Calculated properties

K2AuGaF6 (space group C2/m) was studied in HSE06 (remark: doubtful: it includes the strain energy of another functional's geometry), where its formation energy from the elements equals -2.42 eV atom⁻¹.
CaLaAgS2Se (space group Cmcm) was studied in r2SCAN, where its average volume per atom equals 25.2 Å3/atom.
C10H4O2Se4 (space group P-1) was studied in r²SCAN+D3(BJ) (remark: doubtful: the cell isn't fully relaxed), where its electron band mass equals 2.57 m_e.
Within MACE-MPA-0 (machine-learned potential), Ta4Co7Ag (space group R-3m) (-1% uniaxial strain along [1-100]) is found to have an average volume per atom of 13.3 Å3/atom.
Sn3Ge4Si3 (space group Imm2) (+1.5% biaxial strain in the (001) plane, other dimensions held) was studied in HSE06, where its mean nearest-neighbor separation equals 2.552 Å, its distance from silicon to the closest atom in its first coordination shell equals 2.490 Å and its longest Si bond length in the first coordination shell equals 2.604 Å.
In4BiS3 (space group I4/mmm) was studied in PBEsol, where its formation energy from the elements equals -0.32 eV atom⁻¹.
Within vdW-DF-C09, Nb4W2Mo3 (space group P-3m1) (remark: doubtful: it includes the strain energy of another functional's geometry) is found to have a formation energy from the elements of -0.09 eV atom⁻¹.
Ti3TeSe (space group Cmcm) was studied in rev-vdW-DF2, where its computed bandgap energy equals 0.00 eV.
Cd3Pb3Se2Te4 (space group Cm) was studied in r2SCAN, where its hole eff. mass (directional harmonic avg.) equals 0.801 m_e.
Within r2SCAN, Mo5RhPt2 (space group P3m1) is found to have a N(E) within ~0.2 eV of EF of 0.888 states/eV per atom.
P2OS2 (space group C2/m) was studied in LDA, where its electron band mass equals 0.41 m_e.
SrCuSeF (space group P4/nmm) was studied in RS-DDH, where its computed bandgap energy equals 2.61 eV. Experimentally, SrCuSeF (P4/nmm) has an optical gap of 2.8 eV (at an unstated temperature, by optical transmission, on a film).
WPdTe3Se (space group P3m1) was studied in HSE12s, where its N(E) within ~0.2 eV of EF equals 0.282 states/eV per atom.
W2V2S5Te3 (space group P3m1) was studied in rev-vdW-DF2, where its average volume per atom equals 20.2 Å3/atom.
YSc2InC (space group P4/mmm) was studied in SevenNet-0 (machine-learned potential), where its B0 equals 87 GPa.
GdCdAsO (space group P4/nmm) was studied in LC-ωPBE, where its largest atomic spin magnetic moment equals 6.812 μ_B.
MgZnSe2 (space group R3m) was studied in r2SCAN, where its hole eff. mass (directional harmonic avg.) equals 0.416 m_e.
Within PBEsol, Cd2SnS3 (space group P-3m1) is found to have an average volume per atom of 21.1 Å3/atom.
CdNb2O6 (space group C2/m) (-3.6% biaxial strain in the (001) plane) was studied in TASK, where its median energy of optical transitions equals 8.849 eV.
Within r2SCAN, CoPtMn2 (space group I-4m2) is found to have a net magnetic moment μ of 2.52 μB per atom.
Within PBEsol, Hg3Pb2S2Te3 (space group Cm) is found to have an electron band mass of 0.21 m_e.
Within HSE06+D3, In3GaTeSe2S (space group Cm) (Cm order with 0% unlike pairs) is found to have an energy difference ΔE with respect to the Pm ordered configuration of 14.02 meV atom⁻¹.
β-acetonitrile (C2H3N) (space group Cmc21) (at 2 GPa) was studied in PBEsol+D3, where its electron band mass equals 1.15 m_e.
Within LDA, MnAgCuAl (space group F-43m) (+1% biaxial strain in the (001) plane) is found to have a net magnetic moment μ of 0.88 μB per atom.
BaAgBiTe3 (space group P21/m) was studied in PBEsol, where its average volume per atom equals 33.3 Å3/atom.
Within PBEsol, NaGaTe2 (space group P-4m2) (on the lattice of AgGaTe2) is found to have a median energy of optical transitions of 4.119 eV.
Within r2SCAN, CaZnCdTeO6 (space group R3) is found to have a threshold energy for strong absorption (10 per micrometer) of 4.012 eV, a power reflection coefficient at 589 nm of 11.44 %, a refractive index at 589 nm of 2.022, a k at 589 nm of 0.000, a refractive index at 193 nm of 2.197 and a k at 193 nm of 0.426.
Within r²SCAN+rVV10, VSn2PtS8 (space group P2/m) (-3.6% uniaxial strain along [100]) is found to have a N(E) within ~0.4 eV of EF of 0.269 states/eV per atom, a spin polarisation of the electronic states near the Fermi level of 56.30 %, a largest atomic spin magnetic moment of 1.258 μ_B, a strain energy Es of 10.56 meV atom⁻¹ and a stress along the uniaxial loading direction (positive for tension) of -4.500 GPa.
Within PBEsol, MnAuZn6 (space group P4/mmm) (no spin) is found to have an average volume per atom of 13.6 Å3/atom.
Within PBEsol, Pb4CdS3Se2 (space group I4/mmm) (remark: doubtful: the gap is so narrow that the bands may be crossed or inverted) is found to have a computed bandgap energy of 0.13 eV.
Within LDA, C26H10F2N4S2 (space group P-1) (at 4 GPa) is found to have a hole eff. mass (directional harmonic avg.) of 1.438 m_e.
Ge2Bi2S5 (space group P-3m1) was studied in r²SCAN+rVV10, where its electron band mass equals 0.23 m_e.